Simulation summary

Compound	Symmetry	Case	lab value	Functional	Remark	Result
cubic LiK₃O₂	Pn-3m, No. 224	under 4 GPa pressure	-	PBEsol	-	volume 17.2 Å³ per atom
GeSiO4	P21/c	-	-	rigid-ion Morse (force field)	-	volume 8.9 Å³ per atom
monoclinic B₅N₂Sb₂As	C2, No. 5	-	-	PBEsol	-	volume 11.5 Å³ per atom
rhombohedral SnGeTe₂	R3m, No. 160	-	-	rev-vdW-DF2	-	volume 31.1 Å³ per atom
trigonal Ge₉Si₇	P3m1, No. 156	+0.5% (10-10) biaxial strain	-	Tersoff (force field)	-	energy relative to the unstrained cell 0.593 meV/atom; mean in-plane stress, positive in tension 0.891 GPa
tetragonal CrN	I4/mmm, No. 139	uniaxial strain ∥ [001]: +2%	-	SevenNet-l3i5 (machine-learned potential)	-	energy relative to the unstrained cell 0.311 meV/atom; uniaxial stress, positive in tension 0.603 GPa
monoclinic BiBaO₃	C2/m, No. 12	+1% axial strain along [010] at fixed cross-section	-	PBE	-	energy relative to the unstrained cell 0.882 meV/atom; uniaxial stress, positive in tension 1.649 GPa
monoclinic GeSiP₂O	Cc, No. 9	-	-	r2SCAN+D3(BJ)	-	mean electron effective mass 0.40 electron masses
rhombohedral Sn₂CdMgO₆	R3, No. 146	-	-	PBE+D3(BJ)	-	mean electron effective mass 0.20 electron masses
Li2SrHfGe2	P-62m	-	-	PBE	-	lattice constant a 6.930 Å; lattice constant c 8.878 Å; density 5.737 g/cm³; mean distance to the nearest neighbour 2.767 Å; shortest distance from Li to its first shell of neighbours 2.641 Å; longest distance from Li to its first shell of neighbours 2.836 Å
trigonal Ga₂AlIn₃P₆	P31m, No. 157	+2% (0001) biaxial strain	-	optB86b-vdW	-	hole mass (harmonic mean over directions) 0.220 m_e
tetragonal TaTi₄C₅	I4/mmm, No. 139	-	-	MACE-MPA-0 (machine-learned potential)	without LO-TO splitting	highest zone-center phonon frequency 642 cm⁻¹
orthorhombic NbCsO₃	Amm2, No. 38	-	-	MACE-MPA-0+D3(BJ) (machine-learned potential)	-	formation energy -2.48 eV per atom
trigonal NbTiBa₂S₆	P-3m1, No. 164	-	-	WC	doubtful	density of states within about 0.2 eV of the Fermi level 0.110 states/eV per atom
rhombohedral Pt₄NaSb₂	R-3m, No. 166	lattice parameters set to NaCu₄Sb₂ values	-	PBE	-	density of states within about 0.2 eV of the Fermi level 0.588 states/eV per atom
cubic AgCl	F-43m, No. 216	-	AgCl (Fm-3m): volume 21.33 Å³/atom (diffraction)	PBE	-	volume 27.7 Å³ per atom